Simulation summary

Calculations on trigonal Ga$_{6}$Ba$_{5}$H$_{2}$ (No. 165) with r²SCAN yield a calculated smallest direct band-gap energy E$_{g}$,dir of 0.79 eV.
Calculations on monoclinic Cd$_{2}$HgO$_{2}$Cl$_{2}$ (No. 12) with r²SCAN yield a calculated smallest direct band-gap energy E$_{g}$,dir of 1.99 eV and a calculated band gap including spin-orbit coupling of 1.86 eV.
With HSE, we obtain for monoclinic calcium metaphosphate (CaP$_{2}$O$_{6}$) (No. 9) a calculated smallest direct band-gap energy E$_{g}$,dir of 7.72 eV and a calculated band gap including spin-orbit coupling of 7.69 eV.
Calculations on triclinic C$_{7}$H$_{10}$CuO$_{10}$ (No. 2) with HSE yield a calculated smallest direct band-gap energy E$_{g}$,dir of 4.29 eV.
With HSE, we obtain for trigonal germanium(II) sulfide (GeS) (No. 156) a calculated smallest direct band-gap energy E$_{g}$,dir of 2.48 eV and a calculated band gap including spin-orbit coupling of 1.12 eV. In experiments on GeS (Pnma), the smallest direct gap is 1.59 eV (single crystal, 295 K, photoreflectance). In experiments on GeS (orthorhombic, Pnma), the band gap is 1.8 eV.
Calculations on monoclinic WVMg$_{2}$O$_{6}$ (No. 14) with HSE yield a calculated smallest direct band-gap energy E$_{g}$,dir of 1.53 eV.
With r2SCAN+rVV10, we obtain for Ag2CuCl2F (Cmc21) a calculated smallest direct band-gap energy E$_{g}$,dir of 1.07 eV.
Calculations on triclinic RuHg$_{2}$Br$_{8}$ (No. 2) with HSE yield a calculated smallest direct band-gap energy E$_{g}$,dir of 1.30 eV.
With HSE, we obtain for tetragonal Mg$_{2}$TlCs$_{2}$Br$_{7}$ (No. 139) a calculated smallest direct band-gap energy E$_{g}$,dir of 4.98 eV, a calculated band gap including spin-orbit coupling of 4.44 eV and a calculated direct gap E$_{g}$,dir with spin-orbit coupling included of 4.76 eV.
With HSE, we obtain for monoclinic C$_{10}$H$_{10}$ClNO$_{3}$ (No. 4) a calculated smallest direct band-gap energy E$_{g}$,dir of 4.56 eV and a calculated band gap including spin-orbit coupling of 4.54 eV.
Calculations on monoclinic CsEuC$_{2}$O$_{6}$ (No. 15) with HSE yield a calculated smallest direct band-gap energy E$_{g}$,dir of 2.58 eV.
With HSE, we obtain for triclinic CuRe$_{2}$O$_{8}$·4H$_{2}$O (No. 2) a calculated smallest direct band-gap energy E$_{g}$,dir of 4.80 eV and a calculated band gap including spin-orbit coupling of 4.75 eV.
With HSE, we obtain for C28H16N10NiS4 (I-4) a calculated smallest direct band-gap energy E$_{g}$,dir of 2.29 eV.
Calculations on monoclinic HfU$_{2}$Na$_{2}$Se$_{6}$ (No. 12) with HSE yield a calculated smallest direct band-gap energy E$_{g}$,dir of 0.59 eV.
With HSE, we obtain for tetragonal BiAg$_{2}$LaO$_{2}$Se$_{2}$ (No. 99) a calculated smallest direct band-gap energy E$_{g}$,dir of 1.28 eV, a calculated band gap including spin-orbit coupling of 0.92 eV and a calculated direct gap E$_{g}$,dir with spin-orbit coupling included of 0.99 eV.
With HSE, we obtain for monoclinic MoLaBa$_{2}$O$_{6}$ (No. 12) a calculated smallest direct band-gap energy E$_{g}$,dir of 1.45 eV.